Simulation summary

formula & space group & system & lab value & method & remark & top optical phonon [cm⁻¹] \\
\hline
alabandite (manganese sulfide) & - & lattice fixed to that of MnSe & unstrained MnS (rock salt, Fm-3m): highest zone-centre phonon 185 cm⁻¹ (infrared reflectance) & PBEsol & without LO-TO splitting & 168 \\
hexagonal HfSiTi & P6_3/mmc & biaxial ε∥ = -1.2%, (0001) plane & - & PBEsol & without LO-TO splitting & 368 \\
hexagonal MoSe4W & P-6m2 & uniaxial strain ε = -1.5% along [0001] & - & PBE+D3(BJ) & without LO-TO splitting & 350 \\
hexagonal AlHN2V & P-6m2 & - & - & PET-OMat-S (machine-learned potential) & without LO-TO splitting & 1552 \\
tetragonal CO2Ti2 & I-4m2 & uniaxial strain ε = +1% along [100] & - & PBEsol & without LO-TO splitting & 721 \\
orthorhombic Ag5I2PS4 & Amm2 & - & - & PET-OMat-S (machine-learned potential) & without LO-TO splitting & 484 \\
rock-salt SrO & Fm-3m & - & highest zone-centre phonon 224.2 cm⁻¹ (TO mode) & SCAN & without LO-TO splitting & 221 \\
rhombohedral AgF2H & R-3m & - & - & PBE & doubtful; without LO-TO splitting & 1566 \\
CsCl-type ruthenium aluminide & - & - & - & CHGNet 0.3.0 (machine-learned potential) & without LO-TO splitting & 164 \\
trigonal AlAsIn2P2 & P3m1 & - & - & PET-MAD-S 1.6 (machine-learned potential) & without LO-TO splitting & 382 \\
SiO2 & Imma & +0.8% biaxial strain in the (100) plane & unstrained SiO2 (rutile (stishovite), P42/mnm): highest zone-centre phonon 967 cm⁻¹ (Raman scattering) & PBE & without LO-TO splitting & 1193 \\
tetragonal BiN2Th2 & I4/mmm & pressure: 4 GPa & - & r2SCAN & without LO-TO splitting & 566 \\
cubic GeO4Ti & F-43m & lattice fixed to that of SiGeO4 & - & r2SCAN & without LO-TO splitting & 1360 \\
cubic Pb3Y & Pm-3m & - & - & LDA & without LO-TO splitting & 128 \\
tetragonal RhW & P4/mmm & - & - & PBE & without LO-TO splitting & 176 \\
AuNiCd2Pb2 & F222 & - & - & AM05 & without LO-TO splitting & 203 \\